Simulation summary

compound & symmetry & case & experiment & theory & remark & result \\
\hline
ZnNi$_{2}$O$_{4}$ spinel & - & FM ordering & - & AM05 & - & D(E) averaged from about 0.4 eV below to about 0.4 eV above E$_{F}$ 0.570 states/eV per atom; spin polarization near E$_{F}$ 72.81 %; maximum site-projected spin moment 0.733 μB \\
orthorhombic zinc germanium nitride & - & - & highest zone-centre phonon = 785.9 cm⁻¹ (single crystal, polarized micro-Raman) & DFT (PBEsol) & without LO-TO splitting & highest-frequency Γ mode without LO–TO splitting 761 cm⁻¹ \\
delta′-NbN & P63/mmc & -2% biaxial strain in the (10-10) plane & - & DFT (PBEsol) & - & softest optical mode frequency at q = 0 (negative if unstable) 178.8 cm⁻¹ \\
monoclinic SnPtS$_{4}$ & No. 10 & under biaxial strain of +1% in the (100) plane & - & PBE+D3(BJ) & - & softest optical mode frequency at q = 0 (negative if unstable) 100.5 cm⁻¹ \\
InNbTe4 & Imma, #74 & at the lattice parameters of BiNbTe4 & - & DFT (r2SCAN) & - & D(E) averaged from about 0.4 eV below to about 0.4 eV above E$_{F}$ 0.498 states/eV per atom \\
orthorhombic CsLiTa$_{2}$O$_{6}$ & No. 25 & - & - & DFT (PBEsol) & doubtful & hole effective mass (harmonic mean over directions) 1.435 mₑ \\
orthorhombic LiH$_{2}$OCl & No. 63 & under biaxial strain of -0.75% in the (100) plane & LiH2OCl (Cmcm): a = 7.626, b = 7.711, c = 7.659 Å (173 K, diffraction, on the paper's own axes); unstrained LiH2OCl (phase not stated): density = 1.78 g/cm³ (298 K) & DFT (PBE) & - & lattice parameter a 7.746 Å; cell length b 7.752 Å; c-axis lattice parameter 7.593 Å; volumetric mass density 1.760 g/cm3; average nearest-neighbor distance 1.438 Å; minimum distance from Li to its nearest neighbors 2.010 Å \\
cubic InBSeF$_{4}$ & No. 216 & - & - & DFT (PBE) & doubtful; without LO-TO splitting & highest-frequency Γ mode without LO–TO splitting 1004 cm⁻¹ \\
spinel silicon nitride & - & under biaxial strain of -0.75% in the (001) plane & - & DFT (r2SCAN) & - & strain energy 1.842 meV/atom; mean biaxial stress (tension positive) -4.832 GPa \\
B2 TiRu & No. 221 & - & - & DFT (PBE) & doubtful & average band velocity magnitude at E$_{F}$ 6.295 10⁵ m/s \\
monoclinic Ge$_{3}$Si$_{3}$N$_{8}$ & No. 6 & - & - & AM05 & - & computed smallest direct gap 3.185 eV \\
L10 CuAu & No. 123 & - & volume = 14.39 Å³/atom (diffraction) & DFT (r2SCAN) & - & cell volume per atom 14.6 Å³/atom \\
tetragonal germanium difluoride & No. 92 & - & - & DFT (PBEsol) & - & ε(0) 20.0 \\
cobalt ditelluride & - & nanosheet, -1% in-plane biaxial strain & - & PET-OMAD-S (machine-learned potential) & - & strain energy 1.117 meV/atom; mean normal membrane stress (tension positive) -0.478 N/m \\
rhombohedral rubidium hexafluorobismuthate & No. 148 & - & - & DFT (PBEsol) & - & CBM effective mass 1.13 mₑ \\
GeSiC2 & P-6m2 & +1% uniaxial strain along [0001] & - & r2SCAN+D3(BJ) & - & hole effective mass (harmonic mean over directions) 0.543 mₑ \\